PBEsol gives NaAlPH (space group P6_3mc) (at 5 GPa) a lowest optical-branch frequency at the BZ center (negative for an imaginary mode) of 102.5 1/cm, a relative permittivity εr (electronic contribution, averaged over directions) of 6.245, a n∞ (orientational average) of 2.499 and a Δn (ne − no) of -0.368. HSE06 predicts that InYO2 (space group P63/mmc) has a lowest optical-branch frequency at the BZ center (negative for an imaginary mode) of 49.53 1/cm. r2SCAN+D3(BJ) gives K4Ta3NbO12 (space group Im-3m) a lowest optical-branch frequency at the BZ center (negative for an imaginary mode) of -91.18 1/cm, a relative permittivity εr (electronic contribution, averaged over directions) of 5.094, a n∞ (orientational average) of 2.257 and a Δn (ne − no) of 0.000. Measurements on KTa0.75Nb0.25O3 (alloy, Pm-3m) find a refractive index of 2.1735 (at 1539 nm). PBEsol gives intermetallic Mg2Y2HgAu3 (space group I4mm) a lowest optical-branch frequency at the BZ center (negative for an imaginary mode) of 44.99 1/cm. HSE06 predicts that MgCuO2 (magnesium copper oxide) (space group Cmme) (+3% axial strain along [010] at fixed cross-section) has a lowest optical-branch frequency at the BZ center (negative for an imaginary mode) of -274.1 1/cm. HSE06 gives intermetallic Ti5Ir3 (space group P4/mmm) a lowest optical-branch frequency at the BZ center (negative for an imaginary mode) of 77.12 1/cm. PET-OMat-S+D3(BJ) (machine-learned potential) predicts that CsSiSe3 (space group P-1) has a lowest optical-branch frequency at the BZ center (negative for an imaginary mode) of 42.13 1/cm. r2SCAN gives orthorhombic tridymite (SiO2) (space group C222_1) a lowest optical-branch frequency at the BZ center (negative for an imaginary mode) of 51.47 1/cm. HSE06 gives TaNbSb2O10 (space group Amm2) a lowest optical-branch frequency at the BZ center (negative for an imaginary mode) of 71.46 1/cm. HSE06 gives CrB4 (space group Immm) (+1.6% biaxial strain in the (001) plane) a lowest optical-branch frequency at the BZ center (negative for an imaginary mode) of 336.9 1/cm. PET-OMat-S (machine-learned potential) gives Cs2CaMgAs2 (cesium calcium magnesium arsenide) (space group P-4m2) a lowest optical-branch frequency at the BZ center (negative for an imaginary mode) of 48.92 1/cm. r2SCAN+D3(BJ) gives hexagonal Sb2Te (+1.6% [1-100] uniaxial strain) a lowest optical-branch frequency at the BZ center (negative for an imaginary mode) of 24.44 1/cm. SevenNet-l3i5 (machine-learned potential) predicts that Ca3GeO5 (space group P-43m) has a lowest optical-branch frequency at the BZ center (negative for an imaginary mode) of 125.6 1/cm. rVV10 predicts that NbF2Cl2 (space group P2/c) (at 4.5 GPa) has a lowest optical-branch frequency at the BZ center (negative for an imaginary mode) of 69.81 1/cm. PBEsol predicts that Sc2SeP (space group P6_3/mmc) has a lowest optical-branch frequency at the BZ center (negative for an imaginary mode) of 106.5 1/cm, an e-ph resistivity at 300 K (I ∥ ab) of 14.47 μΩ-cm, a ρph(300 K) along c of 109.1 μΩ-cm, an EPC constant λ of 0.223 and a 300 K electron mean free path of 8.537 nm. PET-OMAD-S (machine-learned potential) predicts that In2Ga2As3Sb (space group P3m1) (-1.6% [1-100] uniaxial strain) has a lowest optical-branch frequency at the BZ center (negative for an imaginary mode) of 28.06 1/cm.